In₂Ga₃As₅ (space group C2) by MACE-MPA-0 (machine-learned potential) → incompressibility 56 GPa
FeCoSi₄ (space group R3̄m), (112̄0) face, 3.8 Å film by PBEsol (remark: doubtful) → surface energy σ 1.81 J m-2
TiNb (space group Cmmm), (1 0 0) face, 6.5 Å film by PBE → work function Φ 3.46 eV
orthorhombic PtGe, (0 0 1) face, 6.1 Å film by PBEsol → average DOS within approximately ±0.2 eV of the Fermi level 0.430 states/eV per atom
C16 Al₂Cu, (1 0 0) face, 11.9 Å film by LDA → avg. NN distance rNN 2.461 Å, film thickness t from the outermost nuclear positions 10.56 Å, shortest interatomic distance 2.373 Å
WRuP2 (space group Pmn21), (010) surface, 5.8 Å film by PBEsol → surface energy σ 2.34 J m-2
Hf₂Sn₂Se₇S (space group Cm) by vdW-DF-cx (remark: doubtful: it includes the strain energy of another functional's geometry) → E_f -0.93 eV atom⁻¹
W₃Ge₂Si₄ (space group Fmm2), (0 1 0) face, 13.9 Å film by PET-OMAD-S (machine-learned potential) → surface energy σ 1.84 J m-2
In₄Te₂SeS (space group Pm) by PET-MAD-S 1.6+D3(BJ) (machine-learned potential) → shear modulus (VRH average) 15.48 GPa, E_VRH 39.29 GPa
HfTa₂C₃ (space group P3̄m1) by MACE-MPA-0 (machine-learned potential) → volume per atom 11.5 Å³/atom
WB (space group C2/c), Bᵢ[0], 32-atom cell by LDA → average DOS within approximately ±0.4 eV of the Fermi level 0.309 states/eV per atom
AgAsO2 (space group C2), (001) surface, 12.6 Å film by PBEsol → electron affinity 2.94 eV
BaFe₂S₃ (space group Cmcm), (1 1 0) face, 13.2 Å film by PBEsol (remark: doubtful) → avg. NN distance rNN 2.309 Å, film thickness t from the outermost nuclear positions 12.05 Å, shortest interatomic distance 2.134 Å
W₃Ag₂ (space group Fmmm) by AM05 → theoretical energy gap 0.00 eV
Mg₃STe₂ (space group P3̄m1), (112̄0) face, 10.0 Å film by PBEsol → surface energy σ 0.60 J m-2
Sn3Ge4Si3 (space group Cm), neutral Ge-on-Si antisite (next to 1 Ge and 3 Si), 30-atom cell, from the pure elements by PBEsol+D3(BJ) (remark: doubtful: it includes the strain energy of another functional's geometry) → defect formation energy -0.14 eV
Hf₂CN (space group P4/mmm), (1 1 0) face, 9.1 Å film by PBEsol → average DOS within approximately ±0.2 eV of the Fermi level 0.184 states/eV per atom
AgBiSCl₂ (space group Cmcm) by PBEsol → a 3.985 Å, lattice parameter b 13.56 Å, cell length c 8.610 Å, calculated density 5.993 g/cm3, avg. NN distance rNN 2.627 Å, avg. distance from S to its 4 NNs 2.550 Å [observed: a = 3.971, b = 13.712, c = 8.824 Å (orthorhombic Cmcm, X-ray diffraction, on the paper's own axes)]
beta-Si3N4 (space group P63/m), O substituting for N (site 1 of 2), 1 in 16 by mBJ → theoretical largest gap near EF 5.380 eV, theoretical E_LUMO − E_HOMO 0.000 eV [observed: undoped Si3N4 (amorphous): band gap 5.0 eV (298 K)]
K2Zn6O7 (space group P42/mnm), (110) surface, 7.7 Å film by PBEsol+D3 → surface energy σ 1.49 J m-2
InAlPAs (space group P3m1) by HSE06@PBE → theoretical energy gap 1.59 eV
InGaAl2O6 (space group R3), neutral Al-on-In antisite, 40-atom cell, from the pure elements by PBE (remark: doubtful: it includes the strain energy of another functional's geometry) → defect formation energy -3.81 eV
Ag5Pb2O6 (space group P-31m), Sn substituting for Pb, 1 in 4 by PBE → average DOS within approximately ±0.4 eV of the Fermi level 0.126 states/eV per atom
SrNb3O6 (space group R3m), Ba substituting for Sr, 1 in 7 by PBEsol → a 12.02 Å, cell length c 2.828 Å, doped-site bond distance d_avg, averaged over the 8 nearest neighbours 2.675 Å, relative change in volume per atom 0.373 %
CdZn4S5 (space group I-4m2), (100) surface, 5.9 Å film by PBE → ionisation energy 5.84 eV
CoNiSi₄ (space group C2/m) by PBE → average DOS within approximately ±0.4 eV of the Fermi level 0.187 states/eV per atom
LiFeAs (space group P4/nmm), V_Fe[0], 24-atom cell by PBEsol → average outward relaxation of the first-neighbor shell around the defect -0.092 Å, largest host-atom relaxation distance 0.131 Å
HfTiB₂ (space group Pmn2₁), (1 0 0) face, 9.4 Å film by PBE → average DOS within approximately ±0.2 eV of the Fermi level 0.584 states/eV per atom
MgAl₂H₈, Cd_Al in a sheet, 1 in 8 by PBE (remark: doubtful) → ionisation energy 7.27 eV
MgHgZn₂S₄ (space group P3m1) by HSE06@PBE → theoretical lowest direct band-gap energy E_dir 2.019 eV
MoRe2Se4 (space group P1), Ru substituting for Re (site 2 of 4), 1 in 8 by PBEsol → substitution energy 0.69 eV
Ru₂NiAl₃ (space group Cmmm), (1 0 0) face, 6.2 Å film by PBE → theoretical energy gap 0.00 eV